formula; symmetry; case; method; atomic volume [Å3/atom]; experiment
Sb4Bi3Cl3; C2/m; -; PBEsol; 30.7; -
BN; F-43m; -2.4% biaxial strain in the (001) plane; MACE-MPA-0+D3(BJ) (machine-learned potential); 5.7; unstrained BN (F-43m): volume 5.91 Å³/atom (diffraction)
Ru4Nb3Ti; Cmmm; +2% strain applied along the [100] axis; PBE; 15.7; -
strontium peroxide; I4/mmm; -; PBE; 14.5; volume 13.76 Å³/atom (diffraction)
NbVHfN3; Imm2; pressurized to 16 GPa; PET-OMat-S (machine-learned potential); 10.1; -
Ta2Mn2O7; Fd-3m; spin-unpolarized; PBE; 10.3; -
hexagonal close-packed zinc; -; pressurized to 8 GPa; vdW-DF-cx; 12.9; Zn (P63/mmc) at ambient pressure: volume 15.21 Å³/atom (diffraction)
AlB3N4; Imm2; pressurized to 4.5 GPa; MACE-MPA-0+D3(BJ) (machine-learned potential); 8.8; -
ordered Sc0.5In0.5N; P-3m1; +2.4% strain applied along the [0001] axis; PBE; 12.5; -
orthorhombic PtSi; Pnma; +3% biaxial strain in the (001) plane; PET-OMAD-S (machine-learned potential); 15.3; unstrained PtSi (Pnma): volume 14.79 Å³/atom (diffraction)
Ag3AsSe3; R3c; +1.5% biaxial strain in the (0001) plane; PET-OMat-S+D3(BJ) (machine-learned potential); 22.3; unstrained Ag3AsSe3 (R3c): volume 23.06 Å³/atom (diffraction)
Ti4W3IrSi8; Pm; +1% uniaxial strain along [010]; PBEsol; 14.2; -